DFT results

## HfPd6Zn [P4/mmm]
HISS results
mean atomic volume: 15.3 Å³ per atom

## Mg5HgS2Se2Te2 [P1]
r²SCANh results
mean atomic volume: 27.5 Å³ per atom

## Hg2SnSiP4 [I-4]
DFT-LDA results
mean atomic volume: 22.5 Å³ per atom

## Mg2LaNbO6 [I4/m]
MACE-MPA-0 (machine-learned potential) results
mean atomic volume: 14.2 Å³ per atom

## InYTe2 [Cm]
r2SCAN meta-GGA results
mean atomic volume: 34.5 Å³ per atom

## Ag2GeSSe2 [Cmc21]
HSE06 hybrid DFT results
mean atomic volume: 24.8 Å³ per atom

## Be3CdSe2Te2 [C2]
DFT (PBEsol) results
mean atomic volume: 21.8 Å³ per atom

## Be2CdZn2Te5 [R3m]
r2SCAN meta-GGA results
mean atomic volume: 27.4 Å³ per atom

## CuPt-ordered In0.5Al0.5P, (0001) in-plane biaxial strain of -1%
r2SCAN meta-GGA results
mean atomic volume: 22.6 Å³ per atom

## Bi3Tl3Se2STe3 [Cm]
HSE06 hybrid DFT results
mean atomic volume: 32.3 Å³ per atom

## SnO2 [C2/m]
HSE06 hybrid DFT results
mean atomic volume: 12.7 Å³ per atom
measured: SnO2 (P42/mnm): volume = 11.91 Å³/atom (diffraction)

## VNbWC3 [I4mm], uniaxial strain ε = +0.5% along [100]
HSE06 hybrid DFT results
mean atomic volume: 10.1 Å³ per atom

## Ca2SnO4 [I4/mmm]
DFT (PBEsol) results
mean atomic volume: 13.7 Å³ per atom
measured: Ca2SnO4 (Pbam): volume = 13.02 Å³/atom (diffraction)

## TaCu2 [P6/mmm]
EAM (force field) results
mean atomic volume: 13.7 Å³ per atom

## K4PtP2S8 [P-1]
r2SCAN meta-GGA results
mean atomic volume: 26.5 Å³ per atom

## Mg2Bi3As [C2]
PET-OMat-S+D3(BJ) (machine-learned potential) results
remark: doubtful: it relaxed to a cell whose proportions differ from the given one's by over 8%
mean atomic volume: 27.6 Å³ per atom

## SrO [P63/mmc], initial symmetry P63/mmc
WC results
mean atomic volume: 20.0 Å³ per atom
measured: SrO (Fm-3m): volume = 17.19 Å³/atom (298 K, diffraction)

## Ca2PF [Pmmn]
WC results
mean atomic volume: 20.8 Å³ per atom

## Ag2CuSbSe4 [I-4]
r2SCAN meta-GGA results
mean atomic volume: 25.8 Å³ per atom

## CdCo2P2 [I4/mmm]
MACE-MPA-0 (machine-learned potential) results
mean atomic volume: 13.5 Å³ per atom

## Ta4Au [Fmmm], -2% biaxial strain in the (010) plane
EAM (force field) results
remark: doubtful: it relaxed to a cell whose proportions differ from the given one's by over 8%
mean atomic volume: 17.8 Å³ per atom

## ordered MoS0.25Te1.75 [P3m1], uniaxial strain ε = -1% along [0001]
r²SCAN+rVV10 results
mean atomic volume: 24.4 Å³ per atom

## IrRuO4 [P-421m], superlattice period 2 + 2
DFT (PBEsol) results
mean atomic volume: 10.4 Å³ per atom

## C49 TiSi2
MS0 results
mean atomic volume: 14.2 Å³ per atom
measured: TiSi2 (Fddd): volume = 14.14 Å³/atom (diffraction)

## GaSb2BAs4 [P3m1]
DFT (PBEsol) results
mean atomic volume: 23.6 Å³ per atom

## CuAuSn [I4/mmm], (001) in-plane biaxial strain of +1.5%
DFT (PBEsol) results
mean atomic volume: 18.0 Å³ per atom

## InGa2Al3As4BiSb [Cm]
DFT (PBEsol) results
mean atomic volume: 26.0 Å³ per atom

## Zn5Ag3Al4 [Cm]
SOGGA results
mean atomic volume: 15.2 Å³ per atom

## BaSrPtCl [P21/m]
DFT (PBEsol) results
mean atomic volume: 29.5 Å³ per atom

## In5AlN6 [R3]
r2SCAN meta-GGA results
mean atomic volume: 14.6 Å³ per atom

## Al3PBiSb [P3m1]
PBE0 results
mean atomic volume: 26.9 Å³ per atom

## Rb3TlCl4 [I4/mmm], -1.5% biaxial strain in the (100) plane
r2SCAN meta-GGA results
mean atomic volume: 34.4 Å³ per atom